First-principles data

With GLLB-SC, we obtain for monoclinic HfZrTi₂O₈ (space group Pm) ((001) in-plane biaxial strain of +1.6%) (remark: doubtful) a hole effective mass m_h* harmonically averaged over directions of 3.751 mₑ.

Calculations on demicheleite-(Cl) (BiSCl) (space group Pnma) ((001) in-plane biaxial strain of +3%) with PBE+D3(BJ) yield an E_strain of 4.611 meV per atom and a mean in-plane stress (negative in compression) of 0.980 GPa.

With PET-OMat-S (machine-learned potential), we obtain for trigonal LiMgGa₂Ge₂ (space group P3m1) an average volume per atom of 19 Å^3/atom.

Calculations on monoclinic Ge₂ZrTiO₈ (space group P2) ((001) in-plane biaxial strain of +0.75%) with r²SCAN yield a maximum distance from Ge to its first-shell neighbors of 1.970 Å and a lattice strain perpendicular to the (001) planes of -0.943 %.

Calculations on orthorhombic Ga₂AlAs₂Sb (space group Imm2) (-0.75% [100] uniaxial strain) with PBEsol yield an average volume per atom of 25 Å^3/atom.

Calculations on orthorhombic Au₄In₇Sb (space group Amm2) with PET-OMAD-S (machine-learned potential) yield a K_0 of 70 GPa.

Calculations on cubic MnCoNiPb (space group F4̄3m) with PBE yield a mass density of 10.79 g/cc, a nearest-neighbor distance averaged over all atoms of 2.667 Å, a cell length a of 6.160 Å and an average distance from the Pb site to its 8 nearest neighbors of 2.667 Å.

Calculations on hexagonal Cu₃Ge (space group P6̄m2) with PBEsol yield a density of states N(E) averaged over approximately E_F ± 0.2 eV of 0.285 states/eV per atom and an average band velocity magnitude at E_F of 9.936 10⁵ m/s.

Calculations on rutile ZnF2 (space group P42/mnm) (-3% uniaxial strain along [001]) with PBE yield an electron effective mass of 0.44 mₑ.

With PBE, we obtain for orthorhombic SiGe (space group Ama2) (shear strain of +4.5% between the [001] and [010] directions) a computed minimum direct energy gap of 0.198 eV.

With PBE, we obtain for orthorhombic Pt₂GeSi (space group Pmn2₁) (remark: doubtful: it includes the strain energy of another functional's geometry) a heat of formation of -0.6 eV atom⁻¹.

With PBEsol, we obtain for rhombohedral Mg₆Sb₃As (space group R3̄m) an average volume per atom of 27 Å^3/atom.

With Stillinger-Weber (force field), we obtain for HgCd3S2Se2 (space group P3m1) (+2% biaxial strain in the (0001) plane) a min. optical phonon freq. at Γ (imag. as negative) of 46.13 cm^-1.

In experiments on GeO2 (P42/mnm), the volume is 9.26 Å³/atom (diffraction). Calculations on GeO2 (space group Pccn) with rigid-ion Morse (force field) yield an average volume per atom of 17 Å^3/atom.

With PBE+D3(BJ), we obtain for defect chalcopyrite HgGa₂Se₄ (space group I4̄) ((110) in-plane biaxial strain of -2%) an electron effective mass of 0.11 mₑ.

With optB88-vdW, we obtain for Rb2Sn2O5 (space group P4/mmm) an average volume per atom of 17 Å^3/atom.

Calculations on Bi3SbSeTe5 (space group Cm) with PBEsol yield a heat of formation of -0.2 eV atom⁻¹.

With rSCAN, we obtain for cubic Y₂Si₂O₇ (space group Fd3̄m) (under an applied pressure of 6 GPa) an electron effective mass of 1.28 mₑ.

With r2SCAN+rVV10, we obtain for trigonal GaAl₂P₃ (space group P3m1) an average volume per atom of 20 Å^3/atom.

Calculations on TiMoN2 (space group Cc) (+1.5% biaxial strain in the (100) plane) with PET-OMat-S (machine-learned potential) yield an average volume per atom of 10 Å^3/atom.

When ZrNBr (Pmmn) is measured, a = 4.116, b = 3.581, c = 8.701 Å (on the paper's own axes). With PBE+D3(BJ), we obtain for α-ZrNBr a mass density of 4.793 g/cc, a nearest-neighbor distance averaged over all atoms of 2.345 Å, a cell length a of 3.603 Å, a b lattice parameter of 4.109 Å, a lattice parameter c of 8.666 Å and an average distance from the Br site to its 2 nearest neighbors of 2.756 Å.

With WC, we obtain for Mo6TiPt (space group Pm-3) (remark: doubtful) a density of states N(E) averaged over approximately E_F ± 0.2 eV of 0.489 states/eV per atom.

With r²SCAN, we obtain for trigonal TaSbI (space group P3m1) a density of states N(E) averaged over approximately E_F ± 0.2 eV of 0.649 states/eV per atom and an average band velocity magnitude at E_F of 4.509 10⁵ m/s.

Calculations on Cu3Au-type PdCu₃ with PBE (remark: without LO-TO splitting) yield a highest phonon wavenumber at q = 0 (without LO–TO splitting) of 241 cm^-1.